First-principles data

With r²SCAN+rVV10, we obtain for Ga2Se5 in P-1 a volume of 25.6 Å³/atom.
With r2SCAN meta-GGA, we obtain for Sb₂AsSe₂ in C2/m a volume of 27.7 Å³/atom.
With r²SCAN+rVV10, we obtain for Sn₃SrS₄ in Pm a volume of 24.9 Å³/atom.
Calculations on Zr₅Sb₃N in P6₃/mcm with r2SCAN meta-GGA yield a volume of 19.7 Å³/atom.
Calculations on Bi₂Mg₂Sr in P3̄m1 with r²SCAN+rVV10 yield a volume of 31.6 Å³/atom.
Calculations on Zn₃CuNi₄ in P4/mmm with r2SCAN meta-GGA yield a volume of 11.4 Å³/atom.
Calculations on Zn₄CdO₅ in I4̄m2 with r2SCAN meta-GGA yield a volume of 12.6 Å³/atom.
With r2SCAN meta-GGA, we obtain for WRh4Zn3 in P4/mmm a volume of 13.7 Å³/atom.
Calculations on SnTi₉O₂₀ in C2/m with r2SCAN meta-GGA yield a volume of 10.6 Å³/atom.
With r²SCAN+rVV10, we obtain for Th₃AsN₃ in R3̄ a volume of 21.6 Å³/atom.
Calculations on Rb2Sr(SeO3)2 in R-3m with r²SCAN+rVV10 yield a volume of 18.4 Å³/atom.
Calculations on Sc₄Sb₃Te in Cmmm with r²SCAN+rVV10 yield a volume of 25.2 Å³/atom.
Calculations on Au₂MgF₈ in P2₁/c with r2SCAN meta-GGA yield a volume of 13.9 Å³/atom. As measured, Au2MgF8 (P21/c) has a volume of 14.02 Å³/atom (diffraction).
Calculations on orthorhombic perovskite TiBaO₃ with r2SCAN meta-GGA yield a volume of 13.0 Å³/atom. In the lab, TiBaO3 (Amm2) shows a volume of 12.85 Å³/atom (diffraction).
With HSE06 hybrid DFT, we obtain for ZnNa₂SiS₄ in I4̄ a volume of 22.4 Å³/atom.
With r2SCAN meta-GGA, we obtain for Hf2CH2 in P-3m1 a volume of 10.2 Å³/atom.
Calculations on CdBiCsTe₃ in Cmcm with r²SCAN+rVV10 yield a volume of 37.6 Å³/atom.
With r2SCAN meta-GGA, we obtain for forsterite (Mg2SiO4) in Pnma (no spin) a volume of 10.3 Å³/atom. As measured, Mg2SiO4 (Pnma) has a volume of 10.34 Å³/atom (296 K, diffraction).
Calculations on Y2Mo3Ge4 in Pnma with r2SCAN meta-GGA yield a volume of 17.7 Å³/atom.
With r2SCAN meta-GGA, we obtain for CuZn2AlSe4 in I-4 a volume of 22.2 Å³/atom.
With r²SCANh, we obtain for W₁₁CrZn₁₂O₄₈ in C2 (no spin) a volume of 10.8 Å³/atom.
With r²SCAN+rVV10, we obtain for Ge5As2Te8 in P-3m1 a volume of 26.8 Å³/atom.
Calculations on Cu₁₃Li₃ in Amm2 with r2SCAN meta-GGA yield a volume of 11.6 Å³/atom.
With r2SCAN meta-GGA, we obtain for SrUO4 in R-3m a volume of 13.7 Å³/atom.
Calculations on Nb₂GdO₆ in P1̄ with r²SCAN+rVV10 yield a volume of 13.6 Å³/atom.
Calculations on Ta4BeGe in P4/mcc with r2SCAN meta-GGA yield a volume of 15.7 Å³/atom.
With r2SCAN meta-GGA, we obtain for ZnGaPS in P3m1 a volume of 20.0 Å³/atom.
With DFT (PBEsol), we obtain for Ni6Zn2B in Fm-3m a volume of 10.6 Å³/atom.
With optB86b-vdW, we obtain for N₈O₁₆BiSb₇F₄₈ in Immm a volume of 13.8 Å³/atom.
With HSE06 hybrid DFT, we obtain for Al₂SiS in I4̄2d a volume of 21.6 Å³/atom.
Calculations on Al₅C₃N in P6₃mc with r²SCANh yield a volume of 11.2 Å³/atom. When Al5C3N (P63mc) is measured, the volume is 11.22 Å³/atom (diffraction).
With r2SCAN meta-GGA, we obtain for SnMgO₃ in Cmcm a volume of 10.8 Å³/atom.